Calculations on Sr$_2$RuMnO$_6$ [P4/mcc] with DFT (r2SCAN) yield a cell volume per atom of 11.7 Å3/atom.
Calculations on YPd2Al [P63/mmc] with r2SCAN-L yield an average DOS within approximately ±0.2 eV of the Fermi level of 0.575 states/eV per atom.
Calculations on TlI-type SnS (uniaxial strain ε = -0.8% along [010]) with TASK yield a strong optical absorption onset E$_{onset}$ at 10 μm⁻¹ of 1.934 eV, a R at 589 nm of 41.90 %, a refractive index at a wavelength of 589 nm of 4.455, a k (589 nm) of 0.954, a refractive index at a wavelength of 193 nm of 1.335 and a k (193 nm) of 2.085. When unstrained SnS (orthorhombic) is measured, the refractive index is 3.6 (single crystal, infrared, extrapolated to zero wavelength, excluding lattice and free-carrier parts, infrared reflection).
With HSE06+D3, we obtain for SO$_2$ [Aea2] (at 1.5 GPa) a unit-cell parameter a of 5.856 Å, a cell parameter along the b axis of 5.722 Å, a cell length c of 5.914 Å, a D$_{calc}$ of 2.147 g/cm3, an average nearest-neighbor distance of 1.423 Å and a minimum first-shell distance around S of 1.423 Å. As measured, SO2 (Aea2) has a = 6.07, b = 5.94, c = 6.14 Å (143 K, diffraction, on the paper's own axes). As measured, SO2 (phase not stated) at ambient pressure has a density of 1.9 g/cm³.
Calculations on Mg$_3$PdAu$_5$Zn$_3$ [Imm2] (uniaxial strain ε = +0.5% along [100]) with DFT (r2SCAN) yield a longest Pd bond length in the first coordination shell of 2.752 Å and an average transverse strain of -0.194 %.
Calculations on Sn3Bi2Se6 [P-31m] with DFT (r2SCAN) yield a D$_{calc}$ of 6.335 g/cm3, an average nearest-neighbor distance of 2.983 Å, a unit-cell parameter a of 7.160 Å and a cell length c of 7.368 Å. In experiments on Sn3Bi2Se6 (orthorhombic), the density is 6.883 g/cm³ (calculated from X-ray cell).
With hybrid DFT (HSE06), we obtain for Ca$_2$Ag$_3$Ga [R$\bar{3}$m] a lowest optical phonon frequency at Γ (imaginary shown as negative) of 68.06 cm^-1.
Calculations on Na2CaHfTe4 [P2/m] with r2SCAN+D3(BJ)-ATM yield a cell volume per atom of 29.9 Å3/atom.